Simulation summary

1. Mg2Cd2TeSe3 in C2: r2SCAN meta-GGA formation energy per atom -1.03 eV per atom
2. PtK<sub>2</sub>Te<sub>2</sub> in Immm, orthorhombic: HSE06+D3 formation energy per atom -0.94 eV per atom
3. Ni<sub>5</sub>Li<sub>3</sub>O<sub>10</sub> in P1, triclinic: r2SCAN+U formation energy per atom -1.26 eV per atom
4. Y2Ir2Si in Immm: r2SCAN meta-GGA formation energy per atom -1.01 eV per atom
5. Al<sub>5</sub>Fe<sub>6</sub>Ge in P2/m, monoclinic: r2SCAN meta-GGA formation energy per atom -0.15 eV per atom
6. Sr<sub>2</sub>Ge<sub>2</sub>Se<sub>5</sub> in P2<sub>1</sub>/c, monoclinic: r2SCAN+rVV10 formation energy per atom -1.25 eV per atom
7. Zr2InC MAX phase in P63/mmc: r2SCAN meta-GGA formation energy per atom -0.83 eV per atom
8. Mn<sub>2</sub>CdI<sub>6</sub> in P-31m, trigonal: r2SCAN+U+rVV10 formation energy per atom -0.80 eV per atom
9. Hf<sub>2</sub>YN in Cmmm, orthorhombic: r2SCAN meta-GGA formation energy per atom -0.93 eV per atom
10. CrF<sub>3</sub> in R-3c, rhombohedral: r2SCAN+U formation energy per atom -3.04 eV per atom; vs measured: formation enthalpy -1147 kJ/mol, or -2.971 eV/atom (298.15 K, critical assessment of measured equilibria)
11. AlAgCs<sub>2</sub>F<sub>6</sub> in Fm-3m, cubic: r2SCAN meta-GGA formation energy per atom -3.06 eV per atom
12. NiBa<sub>3</sub>Sb<sub>2</sub>O<sub>9</sub> in P-3m1, trigonal: r2SCAN meta-GGA formation energy per atom -2.25 eV per atom
13. In<sub>4</sub>NiLa in Cmcm, orthorhombic: r2SCAN meta-GGA formation energy per atom -0.49 eV per atom
14. Cr3S4-type Co<sub>3</sub>Se<sub>4</sub>, spin-unpolarized: r2SCAN+rVV10 formation energy per atom -0.29 eV per atom; vs measured: Co0.75Se (alloy): formation enthalpy -54.5 kJ/mol (298.15 K, recalculated from high-temperature measurements)
15. NbCuF<sub>6</sub> in R-3, rhombohedral: r2SCAN+rVV10 formation energy per atom -2.84 eV per atom
16. Mn<sub>4</sub>SrO<sub>8</sub> in P2<sub>1</sub>/c, monoclinic: r2SCAN meta-GGA formation energy per atom -2.29 eV per atom